HSE06@PBE run on hafnium germanate (space group Cmmm), ε_biax = +1.5% in the (001) plane finished: theoretical E_gap = 3.49 eV
GGA-PBEsol run on LaAlPAs (space group Pmm2), at the lattice parameters of InAlPAs finished: mean distance to the closest neighbouring atom = 2.477 Å, ⟨d⟩ from the La site to its 4 NNs = 2.723 Å
EAM (force field) run on TiWCo6 (space group P4/mmm) finished: frequency of the lowest Γ-point optical mode (negative values denote imaginary frequencies) = 85.20 cm⁻¹
PET-OMat-S+D3(BJ) (machine-learned potential) run on tetragonal zirconium dioxide (remark: without LO-TO splitting) finished: ω_max(Γ) = 635 cm⁻¹; vs observed: highest zone-centre phonon = 648 cm⁻¹ (tetragonal, powder, Raman spectroscopy)
r2SCAN+D3(BJ) run on Bi4Ge (space group I4/mmm) finished: theoretical E_gap = 0.00 eV
rVV10 run on Hf3RuN4 (space group R-3m) (remark: doubtful: it includes the strain energy of another functional's geometry) finished: heat of formation = -1.25 eV atom⁻¹
GGA-PBEsol run on YScGaN3 (space group I4mm) (remark: doubtful) finished: effective mass of electrons = 0.26 m_0
GGA-PBEsol run on half-Heusler titanium cobalt antimonide, under uniaxial strain of -1.2% in the [110] direction finished: static dielectric constant κ = 30.4